Within G0W0 with spin-orbit coupling, bismuth tantalate (BiTaO₄) (Pbcn) is found to have a calculated band gap of 3.90 eV. Experimentally, BiTaO4 (phase not stated) has a band gap of 2.7 eV.

AlGa₂Te₃ (C2/m) was studied in an optimally tuned hybrid with spin-orbit coupling, where its calculated band gap equals 2.06 eV.

V₁₂Ag₁₁KF₇₂ (C2/m) was studied in hybrid DFT (HSE06), where its calculated band gap equals 2.26 eV.

Within an optimally tuned hybrid with spin-orbit coupling, CsBiO2 (C2/c) is found to have a calculated band gap of 4.01 eV.

In₃Rh (P4₂/mnm) was studied in hybrid DFT (HSE06), where its calculated band gap equals 0.00 eV.

Zr₃SiO (Cmcm) was studied in DFT-PBEsol, where its calculated band gap equals 0.00 eV.

ScSbS₃ (Pnma) was studied in G0W0 with spin-orbit coupling, where its calculated band gap equals 2.28 eV.

Within DFT (r2SCAN), Sn₂AgP (R3̄m) is found to have a calculated band gap of 0.00 eV.

GaAgTeS (Cc) was studied in HSEsol, where its calculated band gap equals 1.57 eV.

MgIrGe (Pnma) was studied in DFT (r2SCAN), where its calculated band gap equals 0.00 eV.

Within DD-r2SCANH with spin-orbit coupling, (C₄H₄N₂)(C₂I₂) (P1̄) is found to have a calculated band gap of 4.39 eV.

ordered CdTe₀.₂S₀.₈ (I4̄m2) was studied in DD-r2SCANH with spin-orbit coupling, where its calculated band gap equals 1.59 eV. In the lab, CdTe0.2S0.8 (alloy, wurtzite, P63mc) shows an optical gap of 2.0 eV (film, direct allowed transition, optical transmission).

Within DFT (r2SCAN), NiMn₃Hf₂ (R3̄m) is found to have a calculated band gap of 0.00 eV.

marcasite-type ruthenium ditelluride was studied in DFT (r2SCAN), where its calculated band gap equals 0.52 eV. Experiment gives RuTe2 (Pa-3) a band gap of 0.39 eV (single crystal, optical absorption).

Within HSE06 with spin-orbit coupling, palladium(II) selenide (PdSe) (P4₂/m) is found to have a calculated band gap of 0.28 eV. As measured, it has a band gap of 0.2 eV (B34, polycrystal, thermal gap, n-type).

Within r2SCAN+rVV10, PrKSe₂ (R3̄m) (remark: 4f levels left out) is found to have a calculated band gap of 2.18 eV.

Within hybrid DFT (HSE06), ZrBr₂Cl₂ (P2/c) is found to have a calculated band gap of 4.05 eV.

Within G0W0 with spin-orbit coupling, AuBiO₂ (P2₁/m) is found to have a calculated band gap of 1.77 eV.

Within hybrid DFT (HSE06), BeGeAs₂ (I4̄2d) is found to have a calculated band gap of 1.28 eV.

Within r2SCANh, ZnCu₁₆Sr₇O₂₄ (Cm) is found to have a calculated band gap of 2.28 eV.

La7Ti8RuSb8O48 (P312) was studied in r2SCANh, where its calculated band gap equals 2.32 eV.

Within DFT (r2SCAN), Al₄Rh₃ (R3̄m) is found to have a calculated band gap of 0.00 eV.

SnCu₂Tl₂Te₄ (Fmm2) was studied in hybrid DFT (HSE06), where its calculated band gap equals 0.77 eV.

Within hybrid DFT (HSE06), 6H-rubidium magnesium fluoride is found to have a calculated band gap of 9.30 eV.